Compound  Space group  Case  Method  Remark  Result  measured
GeSi2N4  P2_1/m  N-site C (C_N) (site 2 of 4), 6.25% C-doped  GGA-PBE  -  a 7.858 Å; unit-cell parameter b 3.013 Å; unit-cell parameter c 7.882 Å; avg. dopant–NN distance (3 neighbors) 1.825 Å; relative change in mean atomic volume 1.295 %  -
SrBaH4  P4/mmm  -  GGA-PBE  -  a 4.297 Å; unit-cell parameter c 6.142 Å  -
CdZnS2  P3m1  -  GGA-PBEsol  -  a 3.938 Å; unit-cell parameter c 6.531 Å; density 4.580 g/cc; average nearest-neighbor distance 2.373 Å; minimum distance between any two atoms 2.315 Å  -
Nb2AsP  Imm2  -  GGA-PBEsol  -  a 3.355 Å; unit-cell parameter b 3.403 Å; unit-cell parameter c 11.45 Å  -
PtInGa  F-43m  -  GGA-PBEsol  -  a 6.167 Å  -
SnSi11  R3  -  DFT-LDA  -  a 6.686 Å; unit-cell parameter c 19.16 Å  -
Ga2Al3P5  Cm  -  r²SCAN  -  a 12.81 Å; unit-cell parameter b 3.866 Å; unit-cell parameter c 9.461 Å  -
WMoSTe3  P3m1  under +2.4% of biaxial strain in the (0001) plane (on the ordered crystal's own axes)  rev-vdW-DF2  -  a 3.523 Å; unit-cell parameter c 13.44 Å  -
RhCo2  P-3m1  -  GGA-PBE  -  a 2.606 Å; unit-cell parameter c 6.245 Å; density 9.980 g/cc; average nearest-neighbor distance 2.507 Å; minimum distance between any two atoms 2.458 Å  -
tungsten tetraboride  Immm  (001) biaxial strain, ε∥ = +1.5%  GGA-PBEsol  -  a 3.002 Å; unit-cell parameter b 5.026 Å; unit-cell parameter c 5.754 Å  -
BaSr2Ti3O9  P-3m1  O-site F (F_O) (site 2 of 2), site fraction 1/18  r²SCAN  -  a 5.609 Å; unit-cell parameter c 6.854 Å; avg. dopant–NN distance (2 neighbors) 2.181 Å; relative change in mean atomic volume 1.063 %  -
Bi2Sb2SeTe5  -  Te-site As (As_Te) (next to 1 Bi and 2 Sb) in a sheet, 20% As-doped  r²SCAN  -  a 4.146 Å; unit-cell parameter b 7.333 Å; thickness between the outermost atoms 7.778 Å; avg. dopant–NN distance (3 neighbors) 2.770 Å; relative change in area per atom -5.384 %  -
MgZn4O5  R3m  Zn-site Ga (Ga_Zn) (site 3 of 4), 25% Ga-doped  GGA-PBE  -  a 3.308 Å; unit-cell parameter c 40.14 Å; avg. dopant–NN distance (4 neighbors) 1.998 Å; relative change in mean atomic volume 2.674 %  -
α-quartz silica  -  O-site N (N_O), 5.56% N-doped  GGA-PBEsol  -  a 4.965 Å; unit-cell parameter c 5.443 Å; avg. dopant–NN distance (2 neighbors) 1.704 Å; relative change in mean atomic volume 0.864 %  -
In2Ga2P3Sb  Amm2  P-site Si (Si_P) (site 1 of 2), 16.7% Si-doped  GGA-PBEsol  -  a 4.130 Å; unit-cell parameter b 8.046 Å; unit-cell parameter c 11.95 Å; avg. dopant–NN distance (4 neighbors) 2.502 Å; relative change in mean atomic volume 0.268 %  -
potassium manganese phosphide (KMnP)  P4/nmm  substitutional rubidium on the potassium site, under -1.5% of biaxial strain in the (001) plane, 12.5% Rb  GGA-PBE  not the ground state  a 3.737 Å; unit-cell parameter c 10.91 Å; avg. dopant–NN distance (4 neighbors) 3.381 Å; relative change in mean atomic volume 1.206 %  -
ScIn3O6  R3  Sc-site Mg (Mg_Sc), site fraction 1/4  DFT-LDA  -  a 5.408 Å; unit-cell parameter c 14.34 Å; avg. dopant–NN distance (6 neighbors) 2.105 Å; relative change in mean atomic volume -0.470 %  -
RuCo4Si10  C2/m  Pd substituting for Co (site 1 of 2), 1 in 8  GGA-PBE  -  a 6.769 Å; unit-cell parameter b 19.13 Å; unit-cell parameter c 3.808 Å; avg. dopant–NN distance (8 neighbors) 2.488 Å; relative change in mean atomic volume 2.207 %  -
MAX-phase Mo2GaC  -  -  GGA-PBEsol  -  a 3.030 Å; unit-cell parameter c 13.08 Å  a = 3.01, c = 13.18 Å (MAX phase)
GaAl2N3  Cm  Al-site Sc (Sc_Al) (site 2 of 4), site fraction 1/12  r²SCAN  -  a 11.53 Å; unit-cell parameter b 3.159 Å; unit-cell parameter c 7.450 Å; avg. dopant–NN distance (4 neighbors) 2.060 Å; relative change in mean atomic volume 1.936 %  -
HfZrSe2Te2  P3m1  -  PBE+D3(BJ)  -  a 3.800 Å; unit-cell parameter c 12.68 Å  -
nickel tungstate  P2/c  -  GGA-PBEsol  -  a 4.527 Å; unit-cell parameter b 5.618 Å; unit-cell parameter c 4.889 Å; density 8.188 g/cc; average nearest-neighbor distance 1.875 Å; conventional unit cell angle β 90.14 °  a = 4.6, b = 5.666, c = 4.912 Å (powder X-ray diffraction, on the paper's own axes)
BST50  P4mm  O-site N (N_O) (site 4 of 4), 16.7% N-doped  r²SCAN  -  a 3.970 Å; unit-cell parameter c 8.011 Å; avg. dopant–NN distance (2 neighbors) 1.969 Å; relative change in mean atomic volume 1.471 %  -
Mg2CdO3  P-3m1  -  DFT-LDA  -  a 3.047 Å; unit-cell parameter c 7.621 Å; density 5.665 g/cc; average nearest-neighbor distance 2.133 Å; minimum distance between any two atoms 2.093 Å  -